First-principles data

rev-vdW-DF2 run on CuO2Sn [P4mm], biaxially strained by +1% in the (001) plane finished: lattice parameter along the a axis = 3.866 Å, c-axis length = 4.261 Å, ρ = 5.587 g cm⁻³, mean nearest-neighbour (NN) spacing = 2.038 Å, minimum distance from Cu to its nearest neighbors = 1.962 Å, maximum first-shell Cu–neighbour separation r_max = 1.962 Å
GGA-PBEsol run on AlGa3O6 [R3], +2.4% uniaxial strain parallel to [1-100] finished: lattice parameter along the a axis = 5.026 Å, c-axis length = 13.28 Å, ρ = 5.792 g cm⁻³, mean nearest-neighbour (NN) spacing = 1.906 Å, minimum distance from Ga to its nearest neighbors = 1.912 Å, maximum first-shell Ga–neighbour separation r_max = 2.143 Å
GGA-PBE run on HfO8Zr3 [Pmm2], biaxially strained by +1% in the (001) plane finished: lattice parameter along the a axis = 3.652 Å, b = 7.303 Å, c-axis length = 5.246 Å, ρ = 6.885 g cm⁻³, mean nearest-neighbour (NN) spacing = 2.084 Å, minimum distance from Zr to its nearest neighbors = 2.084 Å
GGA-PBEsol run on titanium orthosilicate [C2], biaxially strained by +0.5% in the (001) plane finished: lattice parameter along the a axis = 5.626 Å, b = 9.745 Å, c-axis length = 9.042 Å, ρ = 1.875 g cm⁻³, mean nearest-neighbour (NN) spacing = 1.668 Å, minimum distance from Ti to its nearest neighbors = 1.802 Å
GGA-PBE run on BiMgSbSe4 [C2/m] finished: lattice parameter along the a axis = 13.47 Å, b = 4.071 Å, c-axis length = 15.90 Å, ρ = 5.637 g cm⁻³, mean nearest-neighbour (NN) spacing = 2.707 Å, conventional unit cell angle β = 115.0 deg
PBE+U run on V7FeAg4O16 [Pm] finished: lattice parameter along the a axis = 9.366 Å, b = 3.049 Å, c-axis length = 10.91 Å, conventional unit cell angle β = 90.10 deg
GGA-PBE run on AlAs3Ga2 [P3m1] finished: lattice parameter along the a axis = 4.063 Å, c-axis length = 9.946 Å, ρ = 4.569 g cm⁻³, mean nearest-neighbour (NN) spacing = 2.485 Å
GGA-PBEsol run on Al6HfZr [I4mm] finished: lattice parameter along the a axis = 3.977 Å, c-axis length = 17.12 Å, ρ = 5.294 g cm⁻³, mean nearest-neighbour (NN) spacing = 2.813 Å
PBE+U run on Co6O7Rb2 [Pnnm] finished: lattice parameter along the a axis = 10.90 Å, b = 11.13 Å, c-axis length = 3.432 Å
r²SCAN+D3(BJ) run on S3Se5W4 [P3m1], biaxially strained by +1% in the (0001) plane finished: lattice parameter along the a axis = 3.280 Å, c-axis length = 25.55 Å, ρ = 8.552 g cm⁻³, mean nearest-neighbour (NN) spacing = 2.486 Å, minimum distance from S to its nearest neighbors = 2.423 Å, maximum first-shell S–neighbour separation r_max = 2.432 Å
GGA-PBEsol run on NaOsS6Sr2 [Fm-3m], at 1.5 GPa finished: lattice parameter along the a axis = 9.503 Å, ρ = 4.495 g cm⁻³, mean nearest-neighbour (NN) spacing = 2.524 Å, minimum distance from Na to its nearest neighbors = 2.457 Å, maximum first-shell Na–neighbour separation r_max = 2.457 Å, dilatation ΔV/V = -2.568 %
GGA-PBEsol run on N2PbV [R-3m] finished: lattice parameter along the a axis = 2.989 Å, c-axis length = 19.44 Å, ρ = 9.481 g cm⁻³, mean nearest-neighbour (NN) spacing = 2.207 Å
GGA-PBEsol run on MnNi6V [Pmm2] finished: lattice parameter along the a axis = 4.013 Å, b = 4.960 Å, c-axis length = 4.312 Å, ρ = 8.861 g cm⁻³, mean nearest-neighbour (NN) spacing = 2.460 Å, minimum distance from Ni to its nearest neighbors = 2.457 Å
PBE+D3(BJ) run on 1T-platinum diselenide finished: lattice parameter along the a axis = 3.773 Å, c-axis length = 4.810 Å, ρ = 9.886 g cm⁻³, mean nearest-neighbour (NN) spacing = 2.526 Å, minimum distance from Se to its nearest neighbors = 2.526 Å, maximum first-shell Se–neighbour separation r_max = 2.526 Å [experimental value: a = 3.727 Å (1T bulk), density 9.53 g/cm³]
PBE+D3(BJ) run on trigonal tellurium [P3_121], at 3 GPa finished: lattice parameter along the a axis = 4.169 Å, c-axis length = 5.963 Å, ρ = 7.082 g cm⁻³, mean nearest-neighbour (NN) spacing = 2.919 Å, minimum distance from Te to its nearest neighbors = 2.919 Å, maximum first-shell Te–neighbour separation r_max = 2.919 Å [experimental value: Te (A8, P3121) at ambient pressure: density 6.23 g/cm³ (X-ray); Te (hexagonal (A8), P3121) at ambient pressure: a = 4.457, c = 5.929 Å (293 K)]
GGA-PBEsol run on BaCrSTe [Pmm2] (remark: doubtful) finished: lattice parameter along the a axis = 4.475 Å